Calculations on lanthanum palladium silicide (LaPd₂Si₂) (space group I4/mmm, No. 139) with r²SCAN yield a volume of 18.3 Å^3/atom. Calculations on the (105) face of barium aluminum silicide (BaAl₂Si₂) (space group I4/mmm, No. 139) with r²SCAN yield an E_surf of 0.66 J/m². With r²SCAN, we obtain for Mg₂Au₃ intermetallic (space group I4/mmm, No. 139) a volume of 17.5 Å^3/atom. With r²SCAN, we obtain for magnesium cadmium zinc oxide (Mg₃₀CdZnO₃₂) (space group P4/mmm, No. 123) a shear modulus of elasticity of 127 GPa and a modulus of elasticity of 303 GPa. Calculations on gadolinium molybdenum oxide (Gd₄Mo₄O₁₁) (space group Pbam, No. 55) with r2SCAN+U yield a volume of 13.6 Å^3/atom. When it is measured, the volume is 12.93 Å³/atom (293 K, diffraction). With r2SCAN+U, we obtain for Sr₄Mg₃CdCo₄P₈O₃₂ (space group P1, No. 1) a largest local moment of 2.59 μB, a net magnetization of 0.00 T and an energy change from FM to the most stable non-FM ordering of -1 meV per magnetic atom. With r2SCAN+rVV10, we obtain for In24RuAs7Se24 (space group P1) (remark: the magnetic order is undecided) a largest local moment of 0.70 μB, a net magnetization of 0.01 T and an energy change from FM to the most stable non-FM ordering of 0.0 meV per magnetic atom. With r²SCAN, we obtain for HgLiAsO₄ (space group Cmcm, No. 63) a volume of 12.8 Å^3/atom. With HSE, we obtain for Bi3ScS6 (space group R-3) a calculated smallest valence-to-conduction band separation at the same k-point of 2.36 eV. Calculations on the (011) face of MnP-type PdGe (space group Pnma, No. 62) with r²SCAN (remark: on (011), next to Ge) yield an E_ads(dissociated H₂S, adjacent fragments, r2SCAN) of -0.92 eV. Calculations on the (001) face of AuCd-type IrMo with r²SCAN yield an E_surf of 2.62 J/m². Calculations on ordered Ge₀.₅Si₀.₅O₂ (space group I4̄, No. 82) with HSE yield a calculated smallest valence-to-conduction band separation at the same k-point of 6.87 eV and a calculated SOC-corrected band gap of 6.80 eV.